Calculated properties

LiCu2Si in Fm-3m, in the LiCu2Ge lattice by DFT (PBEsol) => D(E) averaged from about 0.2 eV below to about 0.2 eV above EF 0.235 states/eV per atom, average electron speed at the Fermi level 10.43 10⁵ m/s
TiMo2 in I4/mmm by PBEsol+SOC => D(E) averaged from about 0.2 eV below to about 0.2 eV above EF 0.768 states/eV per atom, average electron speed at the Fermi level 4.959 10⁵ m/s
beta-MoB2 in R-3m, +0.5% biaxial strain in the (0001) plane by DFT (PBEsol) => D(E) averaged from about 0.2 eV below to about 0.2 eV above EF 0.308 states/eV per atom, free-carrier plasma energy averaged over all directions 6.171 eV, unscreened plasma energy in the basal plane 5.480 eV, unscreened plasma frequency along c 7.361 eV, mean ρ0 × λ over crystal directions 8.871 10⁻¹⁶ Ω m², in-plane ρ0 × λ (⊥ c) 10.47 10⁻¹⁶ Ω m²
D022 VAl3 in I4/mmm by DFT-LDA => D(E) averaged from about 0.2 eV below to about 0.2 eV above EF 0.201 states/eV per atom, average electron speed at the Fermi level 2.188 10⁵ m/s
orthorhombic OsB2 in Pmmn, +1.2% biaxial strain in the (010) plane by DFT (PBE) => D(E) averaged from about 0.2 eV below to about 0.2 eV above EF 0.218 states/eV per atom, E_strained − E_unstrained 5.243 meV per atom, avg. in-plane stress (+ = tension) 7.453 GPa
NbZr2CN2 in I4mm by revPBE => D(E) averaged from about 0.2 eV below to about 0.2 eV above EF 0.304 states/eV per atom
BaZn in Pm-3m by r²SCAN+SOC => D(E) averaged from about 0.2 eV below to about 0.2 eV above EF 0.744 states/eV per atom, average electron speed at the Fermi level 6.273 10⁵ m/s
TaPd2 in Immm by DFT (PBEsol) => D(E) averaged from about 0.2 eV below to about 0.2 eV above EF 0.584 states/eV per atom, average electron speed at the Fermi level 5.293 10⁵ m/s, G_Hill 86.80 GPa, Young's modulus (Voigt–Reuss–Hill average) 231.8 GPa, Poisson's ratio (Voigt–Reuss–Hill average) 0.335, polycrystalline longitudinal elastic wave velocity vl 4.948 km s⁻¹
full-Heusler ScNi2Sn by r2SCAN meta-GGA => D(E) averaged from about 0.2 eV below to about 0.2 eV above EF 0.582 states/eV per atom, average electron speed at the Fermi level 3.944 10⁵ m/s
rock-salt ScP in Fm-3m by DFT (PBEsol) => D(E) averaged from about 0.2 eV below to about 0.2 eV above EF 0.133 states/eV per atom, G_Hill 65.90 GPa, Young's modulus (Voigt–Reuss–Hill average) 163.3 GPa, C11 241.2 GPa, C12 35.89 GPa, C44 48.60 GPa
B1 TiC by WC => D(E) averaged from about 0.2 eV below to about 0.2 eV above EF 0.147 states/eV per atom
B1 YSe by DFT (PBEsol) => D(E) averaged from about 0.2 eV below to about 0.2 eV above EF 0.490 states/eV per atom, average electron speed at the Fermi level 8.542 10⁵ m/s, free-carrier plasma energy averaged over all directions 6.529 eV, mean ρ0 × λ over crystal directions 10.45 10⁻¹⁶ Ω m²
shandite-type Ni3In2S2 by DFT-LDA => D(E) averaged from about 0.2 eV below to about 0.2 eV above EF 0.471 states/eV per atom
tetragonal YC2 in I4/mmm by DFT (PBE) => D(E) averaged from about 0.2 eV below to about 0.2 eV above EF 0.250 states/eV per atom, average electron speed at the Fermi level 9.621 10⁵ m/s
B2 NiAl in Pm-3m, external pressure of 5 GPa by DFT (PBE) => D(E) averaged from about 0.2 eV below to about 0.2 eV above EF 0.419 states/eV per atom, average electron speed at the Fermi level 7.267 10⁵ m/s
A15 Ti3Hg in Pm-3n by DFT (PBEsol) => D(E) averaged from about 0.2 eV below to about 0.2 eV above EF 0.831 states/eV per atom, G_Hill 76.93 GPa, Young's modulus (Voigt–Reuss–Hill average) 193.4 GPa, C11 259.8 GPa, C12 68.86 GPa, C44 66.58 GPa
α-Zr, external pressure of 3 GPa by DFT (PBE) => D(E) averaged from about 0.2 eV below to about 0.2 eV above EF 1.012 states/eV per atom, average electron speed at the Fermi level 3.340 10⁵ m/s
body-centered cubic Ta, biaxial ε∥ = +1%, (001) plane by DFT (PBEsol) => D(E) averaged from about 0.2 eV below to about 0.2 eV above EF 1.321 states/eV per atom, average electron speed at the Fermi level 6.058 10⁵ m/s, free-carrier plasma energy averaged over all directions 9.004 eV, unscreened plasma energy in the basal plane 8.919 eV, unscreened plasma frequency along c 9.171 eV, mean ρ0 × λ over crystal directions 4.163 10⁻¹⁶ Ω m²; vs experiment: unstrained Ta (Im-3m): plasma energy = 7.2 eV (295 K, Drude fit), plasma energy = 6.2 eV
CsCl-type YZn, -3% axial strain in the [001] direction by DFT-LDA => D(E) averaged from about 0.2 eV below to about 0.2 eV above EF 1.141 states/eV per atom, average electron speed at the Fermi level 2.798 10⁵ m/s, E_strained − E_unstrained 3.413 meV per atom, σ (uniaxial, tension positive) -1.752 GPa
α-Ta2C in P-3m1, external pressure of 3 GPa by DFT (PBEsol) => D(E) averaged from about 0.2 eV below to about 0.2 eV above EF 0.239 states/eV per atom, G_Hill 154.0 GPa, Young's modulus (Voigt–Reuss–Hill average) 391.5 GPa, C11 511.7 GPa, C12 178.6 GPa, C13 160.4 GPa
rock-salt LaTe in Fm-3m by DFT (PBEsol) => D(E) averaged from about 0.2 eV below to about 0.2 eV above EF 0.685 states/eV per atom, average electron speed at the Fermi level 6.468 10⁵ m/s, free-carrier plasma energy averaged over all directions 4.967 eV, mean ρ0 × λ over crystal directions 13.69 10⁻¹⁶ Ω m²
Ag, shear strain of +4.5% between the [110] and [001] directions by SCC-DFTB (tight binding) => D(E) averaged from about 0.2 eV below to about 0.2 eV above EF 0.334 states/eV per atom, average electron speed at the Fermi level 11.71 10⁵ m/s, E_strained − E_unstrained 1.077 meV per atom, τ_shear 0.852 GPa
Cu3Au-type HfIr3, biaxial ε∥ = -1.2%, (001) plane by r2SCAN meta-GGA => D(E) averaged from about 0.2 eV below to about 0.2 eV above EF 0.623 states/eV per atom, average electron speed at the Fermi level 5.311 10⁵ m/s, free-carrier plasma energy averaged over all directions 6.155 eV, unscreened plasma energy in the basal plane 6.213 eV, unscreened plasma frequency along c 6.038 eV, mean ρ0 × λ over crystal directions 8.245 10⁻¹⁶ Ω m²
TaWN2 in P-6m2 by DFT-LDA => D(E) averaged from about 0.2 eV below to about 0.2 eV above EF 0.393 states/eV per atom, average electron speed at the Fermi level 5.723 10⁵ m/s
Ti2AlC MAX phase in P63/mmc, +1.5% biaxial strain in the (0001) plane by DFT (PBE) => D(E) averaged from about 0.2 eV below to about 0.2 eV above EF 0.348 states/eV per atom, E_strained − E_unstrained 6.179 meV per atom, avg. in-plane stress (+ = tension) 4.780 GPa
Heusler ScPd2Al in Fm-3m, in the ScPd2Ga lattice by rev-vdW-DF2 => D(E) averaged from about 0.2 eV below to about 0.2 eV above EF 0.485 states/eV per atom, average electron speed at the Fermi level 6.317 10⁵ m/s
CoNiSi2 in P4/mmm by DFT-LDA => D(E) averaged from about 0.2 eV below to about 0.2 eV above EF 0.506 states/eV per atom, average electron speed at the Fermi level 4.225 10⁵ m/s
TiTaN2 in P-3m1 by r2SCAN meta-GGA => D(E) averaged from about 0.2 eV below to about 0.2 eV above EF 0.548 states/eV per atom, average electron speed at the Fermi level 3.500 10⁵ m/s, free-carrier plasma energy averaged over all directions 4.872 eV, unscreened plasma energy in the basal plane 5.381 eV, unscreened plasma frequency along c 3.645 eV, mean ρ0 × λ over crystal directions 9.558 10⁻¹⁶ Ω m²
W2Mo in P-3m1 by DFT (PBEsol) => D(E) averaged from about 0.2 eV below to about 0.2 eV above EF 0.504 states/eV per atom, average electron speed at the Fermi level 7.801 10⁵ m/s, free-carrier plasma energy averaged over all directions 7.988 eV, unscreened plasma energy in the basal plane 7.928 eV, unscreened plasma frequency along c 8.108 eV, mean ρ0 × λ over crystal directions 7.273 10⁻¹⁶ Ω m²
Ti4CN3 in Pm-3m by DFT (PBEsol) => D(E) averaged from about 0.2 eV below to about 0.2 eV above EF 0.363 states/eV per atom, G_Hill 214.8 GPa, Young's modulus (Voigt–Reuss–Hill average) 518.3 GPa, C11 646.4 GPa, C12 118.5 GPa, C44 187.1 GPa
B2 CoAl, +1% axial strain in the [001] direction by r2SCAN meta-GGA => D(E) averaged from about 0.2 eV below to about 0.2 eV above EF 0.353 states/eV per atom, free-carrier plasma energy averaged over all directions 3.792 eV, unscreened plasma energy in the basal plane 3.752 eV, unscreened plasma frequency along c 3.871 eV, mean ρ0 × λ over crystal directions 19.56 10⁻¹⁶ Ω m², in-plane ρ0 × λ (⊥ c) 20.48 10⁻¹⁶ Ω m²
rock-salt YS, +1% axial strain in the [110] direction by DFT (PBEsol) => D(E) averaged from about 0.2 eV below to about 0.2 eV above EF 0.441 states/eV per atom, average electron speed at the Fermi level 8.924 10⁵ m/s, free-carrier plasma energy averaged over all directions 6.940 eV, mean ρ0 × λ over crystal directions 9.764 10⁻¹⁶ Ω m², E_strained − E_unstrained 0.367 meV per atom, σ (uniaxial, tension positive) 0.701 GPa